Computed values

Crystal, Space group, System, Theory, Magnetic moment per atom [μB per atom], lab value
Co2IrNi3Ga2, P-4m2, "+1.5% biaxial strain in the (001) plane, other dimensions held", r2SCAN, 0.59, -
RuCo3Ag, R3m, -, r2SCAN, 1.35, -
Ba1 F6 V1, R-3, -, HSE06, 0.12, -
T-gadolinium tantalate, -, -, HSE06, 1.17, "GdTaO4 (C2/c): saturation moment per atom 1.147 μB (powder, saturating magnetisation at 2 K and 9 T)"
CoC4N2H4Br2, Cmmm, at the lattice parameters of CoC4N2H4Cl2, HISS, 0.08, -
Al1 Fe2 Hf1, Fm-3m, -, PBEsol, 0.21, -
Co8 Ga1, I4/mmm, -, HSE06, 1.56, -
Cu2 I4 Mn1, Fmm2, at the lattice parameters of Cu2CoI4, PBEsol, 0.00, -
Al5 Co2 Ir2 Pd1, C2/m, -, PBEsol, 0.12, -
iron distannide, I4/mcm, [100]–[001] shear strain: +1.5%, PBEsol, 0.47, -
Co2AgRu4, Imm2, -, r2SCAN, 0.58, -
MnPtS2, R-3m, -, PBEsol+SOC, 0.47, -
WIrCoCu, F-43m, at 2 GPa, r2SCAN-L, 0.28, -
Sr3Fe2CuO8, Pmmm, -, WC, 0.53, -
Pr2O2Te, P-3m1, -, PBEsol, 0.80, -
Ba3 O8 Rh2 Sr1, P-3m1, -, HSE06, 0.14, -